{"formula": "Ba2SrS3", "sg": "Immm", "case": "(001)-oriented surface, 13.2 Å thick layer", "xc": "vdW-DF3-opt2", "ionization potential (IP) [eV]": 4.0}
{"formula": "Ag2In2SiSe6", "sg": "Cc", "xc": "DD-r²SCANH", "calculated maximum gap around the Fermi energy [eV]": 1.842, "calculated occupied-unoccupied gap [eV]": 1.842, "measured": "band gap = 1.76 eV (100 K, optical absorption edge)"}
{"formula": "Pb4Ti2ZrSnO12", "sg": "Fmm2", "xc": "MVS", "calculated band gap [eV]": 2.6}
{"formula": "IrGaAl4", "sg": "I4_1/amd", "case": "(010)-oriented surface, 8.4 Å thick layer", "xc": "GGA-PBEsol", "electronic density of states near the Fermi level (within about 0.2 eV) [states/eV per atom]": 0.410}
{"formula": "Co2Se3", "case": "(0001) thin film, slab thickness of about 10 Å", "xc": "HSE", "remark": "doubtful: the cell's symmetry or starting geometry may have kept it from a lower structure", "calculated lowest direct band-gap energy E_dir [eV]": 0.520}
{"formula": "Ta4Nb5W", "sg": "Amm2", "xc": "r²SCAN+SOC", "electronic density of states near the Fermi level (within about 0.4 eV) [states/eV per atom]": 1.240}
{"formula": "Ga4SeS3", "sg": "C2/m", "case": "sheet, 2 layers", "xc": "rVV10", "cleavage energy [J/m2]": 0.3}
{"formula": "Cr3Ir", "sg": "Pm-3n", "case": "point defect Ta_Cr, sublattice concentration 1/24", "xc": "MACE-MPA-0 (machine-learned potential)", "energy of substitution [eV]": -0.2}
{"formula": "NaMn3O6", "sg": "C2/m", "xc": "GGA-PBEsol", "elastic-constant Debye temperature T_D [K]": 395.2}
{"formula": "SnGe5", "sg": "P2_1/m", "case": "(010)-oriented surface, d_slab = 6.2 Å, hydrogen termination", "xc": "GGA-PBEsol", "E_vac − E_CBM [eV]": 3.5}
{"formula": "CsSbF4", "sg": "C2", "case": "point defect Br_F (1-fold site), sublattice concentration 1/16", "xc": "GGA-PBEsol", "energy of substitution [eV]": 2.3}
{"formula": "TaFe4Rh", "sg": "F-43m", "case": "point defect Ni_Fe, sublattice concentration 1/16", "xc": "PBEsol+DMFT", "largest persistent d-electron local moment in the paramagnet [Bohr magnetons]": 1.234, "largest instantaneous d-shell magnetic moment [Bohr magnetons]": 2.090}
{"formula": "PtAg2", "sg": "P-3m1", "case": "(10-11)-oriented surface, 11.4 Å thick layer", "xc": "BLYP", "E_vac − E_F [eV]": 4.4}
{"formula": "zinc blende InAs", "case": "point defect Ca_In, sublattice concentration 1/16", "xc": "WC", "remark": "doubtful: it includes the strain energy of another functional's geometry", "energy of substitution [eV]": -0.3}
{"formula": "Zr2MoGe2", "sg": "P4/mbm", "xc": "TM", "formation energy [eV per atom]": -0.8}
{"formula": "famatinite (Cu3SbS4)", "case": "point defect Pd_Sb, sublattice concentration 1/4", "xc": "r²SCAN", "electronic density of states near the Fermi level (within about 0.4 eV) [states/eV per atom]": 0.352}
{"formula": "ScZrZn2", "sg": "P4/mmm", "case": "(110)-oriented surface, 11.5 Å thick layer", "xc": "HSE", "remark": "doubtful: it includes the strain energy of another functional's geometry", "surface energy per unit area [J/m2]": 1.6}
{"formula": "YHBrI", "sg": "P6_3mc", "case": "two-dimensional structure, layer number N = 1", "xc": "LDA", "remark": "doubtful", "ionization potential (IP) [eV]": 6.3}
{"formula": "NbW3Se5Te3", "sg": "P3m1", "case": "neutral Li interstitial, 36-atom cell, from the pure elements", "xc": "r²SCAN+rVV10", "formation energy E_f [eV]": -0.9}
{"formula": "Sc2SbBi", "sg": "Pbcm", "xc": "r²SCAN+SOC", "electronic density of states near the Fermi level (within about 0.4 eV) [states/eV per atom]": 0.254}
{"formula": "InGa3PAs3", "sg": "R3m", "xc": "HSEsol+SOC", "calculated band gap [eV]": 0.6}
{"formula": "Li2Ga2Se3S", "sg": "C2", "xc": "r²SCAN", "formation energy [eV per atom]": -1.1}
{"formula": "FrRb2TaTe4", "sg": "I-42m", "case": "(001)-oriented surface, 9.2 Å thick layer", "xc": "GGA-PBEsol", "E_vac − E_CBM [eV]": 3.4}
{"formula": "W3P", "sg": "I-42m", "case": "point defect Se_P, with 25% selenium", "xc": "AM05", "electronic density of states near the Fermi level (within about 0.4 eV) [states/eV per atom]": 0.621}
{"formula": "Ga6AlAsSb6", "sg": "R3m", "case": "neutral point defect V_Ga (site 6 of 6), periodic cell with 42 atoms", "xc": "r²SCAN", "average outward movement of the atoms coordinating the defect site [Å]": -0.267, "maximum displacement of a host atom from its unrelaxed position [Å]": 0.286}
{"formula": "Ba2Cu2S3O", "sg": "Fmmm", "xc": "r²SCAN", "bulk modulus K [GPa]": 62}
{"formula": "NaSrRhF6", "sg": "P312", "case": "point defect La_Sr, with 25% lanthanum", "xc": "r²SCAN+rVV10", "calculated maximum gap around the Fermi energy [eV]": 1.460, "calculated occupied-unoccupied gap [eV]": 0.000}
{"formula": "CuMgP2O7", "sg": "C2/c", "xc": "HSE", "average volume per atom [Å³ per atom]": 11}
{"formula": "Rb4IrO4", "sg": "C2/m", "case": "(010) surface, 6.5 Å film", "xc": "GGA-PBEsol", "surface energy per unit area [J/m2]": 0.4}
{"formula": "CuInS2", "sg": "Pnma", "case": "(110)-oriented surface, 9.2 Å thick layer", "xc": "r²SCAN+D3(BJ)", "E_vac − E_CBM [eV]": 4.7, "measured": "CuInS2 (chalcopyrite, I-42d): electron affinity = 4.04 eV"}
{"formula": "Sr3YAu4Al4", "sg": "Pm", "xc": "MACE-MPA-0 (machine-learned potential)", "formation energy [eV per atom]": -0.6}
{"formula": "Ag5Cu2", "sg": "I4/mmm", "case": "Mg substituting for Ag (site 3 of 3), 1 in 25", "xc": "PET-OMat-S (machine-learned potential)", "energy of substitution [eV]": -0.7}